Simulation summary

Calculations on CsNdO2 [P63/mmc, #194] (carriers: electrons) with PBEsol, with HSE06's band energies yield an electron mobility μ_e along the most favorable axis, from full electron–phonon matrix elements of 49 cm2/V·s, a basal-plane electron mobility (tetragonal, trigonal or hexagonal crystal) of 49 cm2/V·s, a mobility of electrons along the unique axis c of a uniaxial crystal of 31 cm2/V·s, a μ(m*_DOS/m_0)^(3/2) for electrons of 55 cm2/V·s, a momentum relaxation time τ_m of electrons of 13 fs and an n-type Seebeck coefficient magnitude predicted by that model for 10¹⁸ carriers/cm³ of 460 μV K⁻¹. Calculations on GaSn2Ge2 [I-4, #82] with r2SCAN+rVV10 yield a V/N of 27 Å^3/atom. Calculations on TaAsP [C2/m, #12] with r2SCAN yield a V/N of 17 Å^3/atom. Calculations on Ta5N6 [P63/mcm, #193] with r2SCAN, for the best-conducting or the mean polarisation (remark: above a zero of ε1 at 0.76 eV that is too damped to count) yield a lowest plasmon excitation energy (polarization-averaged or polarized along the best-conducting direction) of 16.97 eV. Calculations on ordered Hf0.75Ti0.25 [P-6m2, #187] with r2SCAN yield a calculated band-gap energy of 0.0 eV. Calculations on Zn3As2 [I41/acd] with r2SCAN+rVV10 yield a heat of formation of -0.2 eV per atom. In the lab, it shows a formation enthalpy of -136.4 kJ/mol (emf of a molten-salt cell). Calculations on Bi12GeO20 [I23] (wavelength: 248, thickness: 2000, diameter: 50, bias: 3, gap: HSE06, bands: semilocal) with AMSET (on r2SCAN's bands) yield a μ_e in the photodiode of 13.7 cm2/V·s and a mobility μ_p of holes in the photodiode material of 7.0 cm2/V·s. With the Bethe-Salpeter equation (on r2SCAN's bands), we obtain for ordered Mg0.75Zn0.25O [Pm-3m, #221] a lowest singlet exciton binding energy from the Bethe–Salpeter equation of 0.335 eV, a ΔE_ST of 34.0 meV, a first bright exciton's oscillator strength in its most strongly absorbed polarisation of 2.8 per nm³, a first bright exciton's total oscillator strength of 2.76 per nm³, an offset above S_1 of the lowest singlet exciton that is not optically dark of 0.000 meV and an energy offset ΔE of the lowest optically bright exciton from the lowest singlet state of 0.000 meV. Calculations on ThHfZr4Ge2O16 [P2, #3] (temperature: 300) with Boltzmann equation in r2SCAN yield an average κ_L (r2SCAN, 300 K) of 2.41 W/(m·K), a smallest principal value of the lattice thermal conductivity tensor at 300 K from the Boltzmann transport equation with r²SCAN of 1.76 W/(m·K), a κ_ph anisotropy ratio (max/min, 300 K, r2SCAN-BTE) of 1.63, a mean relative phonon linewidth at 300 K (BTE, r2SCAN) of 2.69 % and a fraction of the phonon thermal conductivity carried by interband tunneling at 300 K (r2SCAN BTE) of 24.97 %. With r2SCAN, we obtain for Au [I-43d, #220] a heat of formation of 0.0 eV per atom. Calculations on CdSbP [P4122] with r2SCAN yield a modulus of elasticity in shear of 22 GPa and a Young modulus of 56 GPa. Calculations on Tl2Ti2O7 [P21, #4] with r2SCAN with the gap of HSE06, with independent particles yield a k_film(248 nm) of 1.51 and a real part of the film's complex refractive index at 248 nm of 2.79.